{"formula": "Tl3ClBr2", "sg": "P-3m1, trigonal", "xc": "HSE06", "volume [Å³/atom]": 37.2}
{"formula": "4H-Ge", "case": "-0.8% [11-20] uniaxial strain", "xc": "PET-OMat-S (machine-learned potential)", "energy relative to the unstrained cell [meV/atom]": 0.564, "uniaxial stress, positive in tension [GPa]": -0.901}
{"formula": "CrIr3", "sg": "P2/m", "xc": "r2SCAN+rVV10", "remark": "not the ground state", "net moment [μB/atom]": 0.00}
{"formula": "Zr2GeSiO8", "sg": "I-4, tetragonal", "xc": "HSE06", "calculated smallest direct gap [eV]": 6.110}
{"formula": "InGa3N4", "sg": "P-4m2, tetragonal", "case": "+1.5% [100] uniaxial strain", "xc": "HSE06", "calculated band gap [eV]": 1.98, "measured": "InGa3N4 (alloy, P63mc): band gap 2.55 eV (film, 105 nm, 295 K, optical transmission)"}
{"formula": "CsNaMg2SbAs", "sg": "Imm2, orthorhombic", "xc": "PBEsol+D3(BJ)", "hole mass (harmonic mean over directions) [m_e]": 0.555}
{"formula": "CdZn3SeTe3", "sg": "R3m, rhombohedral", "xc": "PBEsol", "remark": "doubtful", "static permittivity": 11.5}
{"formula": "Ga7NAs6", "sg": "I-4m2, tetragonal", "xc": "PET-OMAD-S (machine-learned potential)", "volume [Å³/atom]": 20.7}
{"formula": "ScRh2Si2", "sg": "I4/mmm, tetragonal", "xc": "r2SCAN", "density of states within about 0.2 eV of the Fermi level [states/eV per atom]": 0.400, "Drude plasma energy (mean over directions) [eV]": 4.382, "Drude plasma energy (in the basal plane) [eV]": 3.766, "Drude plasma energy (along c) [eV]": 5.408, "resistivity times mean free path, ρλ (mean over directions) [10⁻¹⁶ Ω m²]": 14.94, "resistivity times mean free path, ρλ (in the basal plane) [10⁻¹⁶ Ω m²]": 18.79}
{"formula": "Sr2MgTeO6", "sg": "C2/m", "case": "on the lattice of Sr2PdTeO6", "xc": "LC-ωPBE+SOC", "calculated smallest direct gap [eV]": 9.426}
{"formula": "Au5Al", "sg": "P4/mmm, tetragonal", "case": "in the unit cell of Pt5Al", "xc": "r2SCAN", "density of states within about 0.2 eV of the Fermi level [states/eV per atom]": 0.245, "Drude plasma energy (mean over directions) [eV]": 7.616, "Drude plasma energy (in the basal plane) [eV]": 7.746, "resistivity times mean free path, ρλ (mean over directions) [10⁻¹⁶ Ω m²]": 9.892, "resistivity times mean free path, ρλ (in the basal plane) [10⁻¹⁶ Ω m²]": 9.260, "resistivity times mean free path, ρλ (along c) [10⁻¹⁶ Ω m²]": 11.46}
{"formula": "InSbSSe2", "sg": "P3m1, trigonal", "xc": "r2SCAN+D3(BJ)", "lattice constant a [Å]": 3.944, "lattice constant c [Å]": 9.401, "density [g/cm³]": 5.593, "mean distance to the nearest neighbour [Å]": 2.726, "shortest distance from In to its first shell of neighbours [Å]": 2.648, "longest distance from In to its first shell of neighbours [Å]": 2.823}
{"formula": "CoIrPt8", "sg": "P4/m", "xc": "PBEsol+DMFT", "largest lasting moment of a d shell in the paramagnet [μB]": 1.683, "largest instantaneous moment of a d shell [μB]": 1.956, "mass enhancement of the quasiparticles": 1.729}
{"formula": "IrNiGe2", "sg": "Pmc2_1, orthorhombic", "xc": "PET-OMat-S (machine-learned potential)", "lowest optical phonon at the zone centre (negative if imaginary) [cm⁻¹]": 86.76}
{"formula": "HfSi3C4", "sg": "R3m, rhombohedral", "xc": "LAK", "remark": "doubtful: it includes the strain energy of another functional's geometry", "energy of formation [eV/atom]": -0.16}
{"formula": "KSr2Nb3O10", "sg": "P4/mmm, tetragonal", "xc": "r2SCAN", "density [g/cm³]": 4.638, "mean distance to the nearest neighbour [Å]": 2.077, "lattice constant a [Å]": 3.926, "lattice constant c [Å]": 15.17, "mean distance from the K site to its 8 nearest neighbours [Å]": 3.129}